First-principles data

compound, symmetry, system, functional, remark, result, experimental value
LiNbO2, P63/mmc, -, r2SCAN meta-GGA, -, electron effective mass 1.66 electron masses, -
CaAgAs2, P4/nmm, -, vdW-DF-cx, -, volume 20.6 Å³ per atom, -
Co3PtCu2, Amm2, -, OFR2, -, density of states within about 0.2 eV of the Fermi level 0.881 states/eV per atom; spin polarisation near the Fermi level -66.58 %; largest spin moment on one atom 1.837 μB, -
Ni2AuIn4, R-3m, -, r2SCAN meta-GGA, -, lattice constant a 4.202 Å; lattice constant c 27.05 Å; density 9.317 g/cm³; mean distance to the nearest neighbour 2.638 Å, -
Cu2Ag, P63/mmc, -, MS-PBEl, -, density of states within about 0.2 eV of the Fermi level 0.259 states/eV per atom, -
Ag2CuAu9, C2/m, +0.75% biaxial strain in the (100) plane, r2SCAN meta-GGA, -, lattice constant a 13.92 Å; lattice constant b 5.858 Å; lattice constant c 5.046 Å; density 16.57 g/cm³; mean distance to the nearest neighbour 2.830 Å; shortest distance from Ag to its first shell of neighbours 2.875 Å, -
Nb2MoRu, P4/mmm, -, DFT-LDA, -, density of states within about 0.2 eV of the Fermi level 0.497 states/eV per atom, -
YCoIn5, P4/mmm, -, TM, -, volume 21.4 Å³ per atom, -
Be2CdZnSe4, I-42m, -, PET-OMat-S (machine-learned potential), -, elastic constant C44 38.05 GPa; Poisson's ratio (Hill average) 0.282; longitudinal speed of sound in a polycrystal 4.546 km/s; transverse speed of sound in a polycrystal 2.507 km/s; elastic Debye temperature 298.3 K, -
15R-carborundum, R3m, +1.6% uniaxial strain along [1-100], HSE06 hybrid DFT, -, calculated smallest direct gap 4.238 eV, "unstrained SiC (cubic, F-43m): smallest direct gap 6.0 eV (300 K)"
Ta2W3N5, Amm2, -, v2-sregTM, -, calculated band gap 0.00 eV, -
ramsdellite titania, Pnma, +1% biaxial strain in the (100) plane, DFT (PBEsol), -, volume 11.4 Å³ per atom, unstrained TiO2 (Pnma): volume 11.43 Å³/atom (diffraction)
Au2C2N2TeSe, P3m1, -, LAK, doubtful: it includes the strain energy of another functional's geometry, formation energy 0.42 eV per atom, -
W2CoPd2Si4, P3m1, -, r2SCAN meta-GGA, -, density 9.185 g/cm³; mean distance to the nearest neighbour 2.390 Å; lattice constant a 3.470 Å; lattice constant c 13.04 Å; mean distance from the Pd site to its first shell of neighbours 2.687 Å, -
V4Pt5Pd, P4/mmm, -, DFT (PBEsol), -, density of states within about 0.2 eV of the Fermi level 0.739 states/eV per atom; shear modulus (Hill average) 134.1 GPa; Young's modulus (Hill average) 343.8 GPa; elastic constant C11 540.9 GPa; elastic constant C12 92.89 GPa; elastic constant C13 169.3 GPa, -
In7As4Sb3, R3, -, DFT (PBEsol), -, elastic constant C44 20.49 GPa; Poisson's ratio (Hill average) 0.297; Vickers hardness (empirical estimate) 3.510 GPa; longitudinal speed of sound in a polycrystal 3.772 km/s; transverse speed of sound in a polycrystal 2.028 km/s; elastic Debye temperature 215.0 K, -